Calculated properties

formula, space group, case, functional, remark, volume per atom [Å³/atom], lab value
Co₇Sn, Fm-3m, -, r²SCAN, -, 12.1, -
NaSrTiBiO₆, F-43m, -, GGA-PBEsol, -, 12.9, -
LiFeBr₂I₂, C2, -, r²SCAN, -, 36.2, -
Sr₃Mg₃SeTeS₄, C2, -, r²SCAN, -, 24.4, -
Pd3Cu3Sn2, Pmmm, -, r²SCAN, -, 15.0, -
Nb4InSnC2, P-6m2, -, HSE, -, 15.6, -
TiW₂TaC₄, P2/m, -, PET-OMat-S (machine-learned potential), -, 10.6, -
UPd₄Al, F-43m, -, HSE, -, 17.3, -
TiCo₂, C2/m, -, GGA-PBEsol, -, 11.5, TiCo2 (Fd-3m): volume = 12.55 Å³/atom (diffraction)
Ir₃Si₄, R-3m, -, MACE-MPA-0 (machine-learned potential), -, 15.4, -
NaNCO, R3m, -, PET-OMat-S (machine-learned potential), -, 14.8, volume = 13.93 Å³/atom (diffraction)
CsBiSe2, R3m, -, PET-MAD-S 1.6 (machine-learned potential), -, 34.4, -
Fe5Ga2Si, I4/mmm, +0.75% biaxial strain in the (001) plane, SevenNet-0 (machine-learned potential), -, 11.7, -
CaMgSn2Al, I-4m2, -, optB88-vdW, -, 26.6, -
C₅H₅BrNO₄Re, P-1, at 1 GPa, r²SCAN+D3(BJ), -, 11.5, "C5H5BrNO4Re (P-1) at ambient pressure: volume = 12.58 Å³/atom (293 K, diffraction)"
LiBi, P6₃/mmc, -, DFT-LDA, -, 21.7, -
GeSiO4, P-421m, -1.6% biaxial strain in the (100) plane, rigid-ion Morse (force field), -, 8.7, -
LuAu3As2, C2/m, at 5 GPa, PET-OMat-S (machine-learned potential), -, 19.5, -
AuZnGa2, Cmcm, -, GGA-PBEsol, -, 17.1, -
RbIBr₆, R-3m, -, LAK, doubtful: it relaxed to a cell whose proportions differ from the given one's by over 8%, 38.8, -
Pd₆CuAuIn₂, P-1, -1.6% biaxial strain in the (001) plane, GGA-PBEsol, -, 15.1, -
K₅H₄Br, R-3m, -, vdW-DF, -, 27.0, -
EuSrTi2O6, I-42m, +0.75% biaxial strain in the (001) plane, GGA-PBEsol, -, 11.8, -
Hf₂VIn, P4/mmm, -, N12, -, 19.2, -